Simulation summary

* RuRh (space group C2/m): DFT (PBE) shortest Ru–neighbor distance in the first coordination shell 2.674 Å, d_max from Ru to its first coordination shell 2.725 Å
* HfVSe2Te2, sheet, +2% uniaxial strain along a shortest lattice vector: DFT (PBE) (remark: doubtful) electron work function 5.2 eV
* InN4Sc3 (space group Pm-3m, #221): DFT (PBE) a-axis lattice constant 4.564 Å, theoretical density 5.339 g cm⁻³, average nearest-neighbor distance ⟨dNN⟩ 2.282 Å
* titanium tribromide, 2D form, -0.75% in-plane biaxial strain: DFT (PBEsol) calculated electronic band gap 0.0 eV
* zirconium titanate (space group P-4m2, #115): DFT (PBEsol) (remark: without LO-TO splitting) ω_max(Γ) 675 cm⁻¹; vs experiment: ZrTiO4 (alloy, Pbcn): highest zone-centre phonon = 799 cm⁻¹ (Raman spectroscopy)
* HZO (space group P-4m2, #115), [110]–[001] shear strain: +3.38%: GW (G₀W₀@PBEsol) calculated electronic band gap 6.0 eV
* SnGeO2 (space group P4mm): rev-vdW-DF2 CBM effective mass 0.28 mₑ
* HfO4Sn (space group P4/nbm, #125): GW (G₀W₀@PBE) calculated electronic band gap 4.5 eV